At the DFT (PBE) level, hexagonal CrCoGe (#194) shows a crystallographic density Dx of 8.12 g/cm³, a signed distance to the hull of all other phases (positive above) of 25 meV per atom, a cohesive energy of 4.41 eV per atom and an electronic DOS g(EF) of 0.87 per eV per atom.

At the r2SCAN+U level, triclinic CoCrVO7 (#2) shows a crystallographic density Dx of 3.35 g/cm³ and a signed distance to the hull of all other phases (positive above) of 88 meV per atom.

At the r2SCAN meta-GGA level, Li3Cu (R-3m) shows an average volume per atom of 15.2 Å³ per atom.

At the r2SCAN+U level, tetragonal KSrFeIrO6 (#82) shows a total magnetic moment per atom of 0.00 μ_B/atom.

According to r2SCAN meta-GGA, tetragonal Rb7Ni2F11 (#139) has a largest atomic magnetic moment of 1.69 μ_B, a volume magnetization μ0M of 0.00 T and a FM stabilisation energy against the most favourable competing order of -86 meV per magnetic atom.

According to r2SCAN+rVV10, Be2C (Fm-3m) has an average volume per atom of 6.7 Å³ per atom. Experimentally, it has a volume of 6.77 Å³/atom (diffraction).

At the r2SCAN+rVV10 level, rhombohedral ordered TlI0.5Br0.5 (#166) shows a crystallographic density Dx of 6.58 g/cm³, a signed distance to the hull of all other phases (positive above) of 28 meV per atom and a cohesive energy of 2.72 eV per atom.

According to PBEsol+DMFT at 600 K with a fixed double counting, cubic Cr3IrN (#221) (double counting: fixed, kelvin: 600) has a magnetic-ion contribution to the states at the poorer edge of the DMFT gap (0 if there is no gap or a wide band sets it) of 0.0 %.

According to r2SCAN meta-GGA, Ca3Sn5 (P-62m) has a crystallographic density Dx of 5.09 g/cm³, a signed distance to the hull of all other phases (positive above) of 56 meV per atom, a cohesive energy of 3.36 eV per atom and an electronic DOS g(EF) of 0.34 per eV per atom.

At the r2SCAN meta-GGA level, orthorhombic HfZr2Ir3Sb3 (#44) shows an average volume per atom of 21.0 Å³ per atom.

According to DFT (PBE), cubic ZrNb3 (#225) has a K0 of 144 GPa.

At the r2SCAN+D4 level, monoclinic SiH3F3·H2O (#4) shows a total magnetic moment per atom of 0.00 μ_B/atom.